Cd substituting for Ag (14-fold site) in Ca2ScAg3 in P4/mmm (1 in 12) was studied in HISS, where its near-Fermi-level density of states (DOS, window half-width ≈ 0.4 eV) equals 0.586 states/eV per atom.
A neutral Pt vacancy (site 2 of 3) in Mg3RhPt2 in P-3m1 (48-atom cell, from the pure elements) was studied in OFR2 (remark: doubtful: it includes the strain energy of another functional's geometry), where its formation enthalpy equals 1.77 eV.
Within SevenNet-0+D3(BJ) (machine-learned potential), dibarium silicide in Pnma, no. 62 (remark: doubtful: it relaxed to a cell whose proportions differ from the given one's by over 8%) is found to have a ΔEf of -0.43 eV per atom. Experimentally, Ba2Si (Pnma) has a formation enthalpy of -107 kJ/mol (powder, Knudsen effusion vapour pressures).
Within GGA-PBEsol, Y3ScAl4O12 in Pm, no. 6 is found to have a compression modulus of 207 GPa.
Within GGA-PBEsol, Cl at the S position (Cl_S) (next to 1 In, 1 Mg and 2 Sc) in MgScInS4 in Imma, no. 74 (1 of 16 replaced) is found to have a ΔE_sub of -0.22 eV.
Within HISS, the (110) face of Zr8Au in I4/mmm, no. 139 (13.5 Å thick) is found to have a workfunction of 3.75 eV.
Within GGA-PBEsol, the (101) face of Mn5Fe2Ni3 in P4/mmm, no. 123 (11.2 Å thick) is found to have a workfunction of 4.05 eV.
Within r2SCAN+rVV10, a sheet of HfNAt in Pmmn (1 layer) is found to have an ionization energy of 5.27 eV.
Within r2SCANh, HgAlGaSe2Te2 in C2, no. 5 is found to have a computed band gap Eg of 1.92 eV.
Within HSE, Mo4MnB2Si in Fmmm (remark: not the ground state) is found to have a near-Fermi-level density of states (DOS, window half-width ≈ 0.4 eV) of 0.389 states/eV per atom, a spin polarization P close to the Fermi level of 23.35 % and a maximum local spin moment of 3.333 μ_B.
Neutral interstitial B (B_i) in Zr2PbO2 in I4/mmm, no. 139 (25-atom host supercell) was studied in v2-sregTM, where its near-Fermi-level density of states (DOS, window half-width ≈ 0.4 eV) equals 0.318 states/eV per atom.
ZrAu in P4/mmm was studied in LDA, where its near-Fermi-level density of states (DOS, window half-width ≈ 0.2 eV) equals 1.110 states/eV per atom and its mean magnitude of the group velocity on the Fermi surface equals 5.116 10⁵ m/s.
The (010) face of ordered K0.5Na0.5TlO in Cm, no. 8 (3.5 Å thick) was studied in GGA-PBEsol, where its surface energy σ equals 0.33 J m⁻².
I at the Se position (I_Se) in Sc5PSe4 in I4/m, no. 87 (1 of 12 replaced) was studied in r2SCAN+SOC, where its near-Fermi-level density of states (DOS, window half-width ≈ 0.4 eV) equals 0.485 states/eV per atom.
Ir at the Co position (Ir_Co) in CoNi3Ge2Si2 in Amm2, no. 38 (1 of 4 replaced) was studied in HSE, where its near-Fermi-level density of states (DOS, window half-width ≈ 0.4 eV) equals 0.138 states/eV per atom.
CdSnBi2 in I-42d, no. 122 was studied in PET-OMAD-S (machine-learned potential), where its mean atomic volume equals 37.4 Å³ per atom.